Formula & Space group & Theory & Result & measured \\
\hline
Sc₂MgCl₆ & Fdd2 & r2SCAN & largest atomic moment 0.64 μB; magnetisation 0.00 T; lead of parallel spins over the best other order -4 meV per magnetic atom & - \\
Mn2FeSi & F-43m & PBE & largest atomic moment 2.12 μB; magnetisation 0.00 T; size of the spin polarisation at Fermi level 0.0 %; lead of parallel spins over the best other order -17 meV per magnetic atom & - \\
Nb₄Ti & I4/m & r2SCAN & largest atomic moment 0.61 μB; magnetisation 0.16 T; size of the spin polarisation at Fermi level 0.0 %; lead of parallel spins over the best other order 13 meV per magnetic atom & - \\
LiCrGe2O6 & C2/c & r2SCAN & largest atomic moment 2.38 μB; magnetisation 0.00 T; lead of parallel spins over the best other order -9 meV per magnetic atom & LiCrGe2O6 (P21/c): ordered moment 2.33 μB (for Cr) \\
Mn₃Ag₂O₈ & R3̄m & r²SCAN+U & largest atomic moment 2.72 μB; magnetisation 0.55 T; size of the spin polarisation at Fermi level 74 %; lead of parallel spins over the best other order 54 meV per magnetic atom & - \\
Fe₃Sr₅O₁₀ & P4/mmm & r2SCAN & largest atomic moment 3.56 μB; magnetisation 0.00 T; size of the spin polarisation at Fermi level 0.0 %; lead of parallel spins over the best other order -97 meV per magnetic atom & - \\
VRh₂Sb & I4/mmm & r2SCAN & largest atomic moment 1.93 μB; magnetisation 0.00 T; size of the spin polarisation at Fermi level 0.0 %; lead of parallel spins over the best other order -62 meV per magnetic atom & - \\
AlIr₂Gd₆ & Immm & r2SCAN & largest atomic moment 7.21 μB; magnetisation 0.00 T; size of the spin polarisation at Fermi level 0.0 %; lead of parallel spins over the best other order -6 meV per magnetic atom & - \\
FeCa₂N₂ & I4/mmm & r2SCAN & largest atomic moment 2.82 μB; magnetisation 0.00 T; size of the spin polarisation at Fermi level 0.0 %; lead of parallel spins over the best other order -12.5 meV per magnetic atom & - \\
CrCl3 & R-3c & r2SCAN & largest atomic moment 2.73 μB; magnetisation 0.42 T; lead of parallel spins over the best other order 5 meV per magnetic atom & CrCl3 (R-3): ordered moment 2.86 μB (for Cr, at 5.5 K, by neutron diffraction, on a single crystal); CrCl3 (phase not stated): saturation magnetisation 0.388 T \\
Cr2MnN & C2221 & r2SCAN & largest atomic moment 3.11 μB; magnetisation 0.00 T; size of the spin polarisation at Fermi level 0.0 %; lead of parallel spins over the best other order -193 meV per magnetic atom & - \\
CuBa₂SbO₆ & Fm3̄m & r2SCAN & largest atomic moment 0.90 μB; magnetisation 0.00 T; size of the spin polarisation at Fermi level 0.0 %; lead of parallel spins over the best other order -74.9 meV per magnetic atom & - \\
CoBe₂O₃ & Cc & r2SCAN & largest atomic moment 2.29 μB; magnetisation 0.00 T; lead of parallel spins over the best other order -79.8 meV per magnetic atom & - \\
Ru₄GdSi₄ & P4/nmm & r2SCAN & largest atomic moment 7.06 μB; magnetisation 0.62 T; size of the spin polarisation at Fermi level 2 %; lead of parallel spins over the best other order 0.0 meV per magnetic atom & - \\
RuKCl₆ & F4̄3m & r²SCAN+rVV10 & largest atomic moment 1.79 μB; magnetisation 0.00 T; lead of parallel spins over the best other order -24.1 meV per magnetic atom & - \\
MnRu2O6 & P63/mcm & r²SCAN+U & largest atomic moment 4.15 μB; magnetisation 0.11 T & - \\